Computed values

yavapaiite-type BaMoP$_2$O$_8$ was studied in DFT (LDA), where its theoretical electronic band gap equals 0.00 eV.

hcp lanthanum [P6$_3$/mmc, #194] (+3% biaxial strain in the (0001) plane) was studied in DFT (PBE), where its theoretical electronic band gap equals 0.00 eV. As measured, unstrained La (fcc, Fm-3m) has a band gap of 0 eV (a metal, no gap).

trigonal ordered SnS$_{0.5}$Se$_{0.5}$ [P3m1, #156] (on the lattice of Pb2SSe) was studied in hybrid DFT (HSE06), where its theoretical electronic band gap equals 0.00 eV.

Within DFT (PBE), cubic NiRhZnSi [F$\bar{4}$3m, #216] (at 6 GPa) is found to have a theoretical electronic band gap of 0.00 eV.

orthorhombic Cs$_2$HgTe$_2$ [Pbam, #55] was studied in DFT (r2SCAN), where its theoretical electronic band gap equals 2.17 eV.

Within hybrid DFT (HSE06), a nanosheet of germanium selenide (+3% biaxial strain in its plane) is found to have a theoretical electronic band gap of 1.79 eV.

orthorhombic Fe$_5$Ni$_3$ [C222, #21] (+2% biaxial strain in the (001) plane, other dimensions held) was studied in DFT (LDA), where its theoretical electronic band gap equals 0.00 eV.

trigonal ordered Cd$_{0.5}$Zn$_{0.5}$S$_{0.5}$Se$_{0.5}$ [P3m1, #156] (on the lattice of HgZnSSe) was studied in MS2, where its theoretical electronic band gap equals 0.93 eV. Experiment gives Cd0.5Zn0.5S0.5Se0.5 (wurtzite, P63mc) a band gap of 2.45 eV (film, 300 K, optical transmission).

CdZnGe2O6 [R3] was studied in HSE06@PBE, where its theoretical electronic band gap equals 3.65 eV.

monoclinic Sc$_4$Ga$_3$BN$_8$ [Pm, #6] was studied in GLLB-SC, where its theoretical electronic band gap equals 3.31 eV.

rhombohedral ordered PbZr$_{0.5}$Ti$_{0.5}$O$_3$ [R3m, #160] (+1.6% biaxial strain in the (0001) plane) was studied in rSCAN, where its theoretical electronic band gap equals 2.95 eV.

Within DFT (PBEsol), trigonal ordered Cd$_{0.25}$Zn$_{0.75}$S [P3m1, #156] (+0.75% biaxial strain in the (10-10) plane) is found to have a theoretical electronic band gap of 1.30 eV. In the lab, Cd0.25Zn0.75S (alloy, P63mc) shows a band gap of 3.2 eV (film, optical absorption).

hexagonal Ca$_6$AgIn [P$\bar{6}$m2, #187] was studied in DFT (r2SCAN), where its theoretical electronic band gap equals 0.00 eV.

orthorhombic AgCuIn$_2$ [Pmm2, #25] (at 16 GPa) was studied in DFT (PBEsol), where its theoretical electronic band gap equals 0.00 eV.

orthorhombic ordered Hf$_{0.25}$Ti$_{0.75}$Si [Pmmm, #47] (-2.25% uniaxial strain along [001]) was studied in DFT (PBE), where its theoretical electronic band gap equals 0.00 eV.

Within DFT (PBEsol), Si2CN4 [Aea2] is found to have a theoretical electronic band gap of 4.27 eV.

MoP2 [P63/mmc] was studied in rSCAN, where its theoretical electronic band gap equals 0.00 eV. When MoP2 (orthorhombic Cmc21) is measured, the band gap is 0 eV (metallic, no gap).

Within HSE06@PBE, tetragonal PbZrSe$_3$ [P4mm, #99] is found to have a theoretical electronic band gap of 1.66 eV.

Within hybrid DFT (HSE06), trigonal ordered Hg$_{0.5}$Zn$_{0.5}$Se [P$\bar{3}$m1, #164] is found to have a theoretical electronic band gap of 1.21 eV.

beta-silicon nitride [P6$_3$/m, #176] (-1% biaxial strain in the (0001) plane) was studied in HSE06@PBE, where its theoretical electronic band gap equals 5.60 eV. Experimentally, unstrained Si3N4 (amorphous) has a band gap of 5.0 eV (approximate value).

HfO2 [C2/m] (+1.6% biaxial strain in the (100) plane) was studied in vdW-DF2, where its theoretical electronic band gap equals 4.52 eV. Measurements on unstrained HfO2 (phase not stated) find a band gap of 5.6 eV.

Within DFT (PBE), orthorhombic RhCu$_3$ [Cmmm, #65] (+1.5% biaxial strain in the (001) plane, other dimensions held) is found to have a theoretical electronic band gap of 0.00 eV.

Within HSE06@PBE, trigonal aluminum selenide [P$\bar{3}$m1, #164] (+2.4% uniaxial strain along [1-100], other dimensions held) is found to have a theoretical electronic band gap of 0.87 eV. In experiments on unstrained Al2Se3 (defect wurtzite, P63mc), the band gap is 3.1 eV (300 K).

B4 magnesium sulfide was studied in LAK, where its theoretical electronic band gap equals 4.59 eV.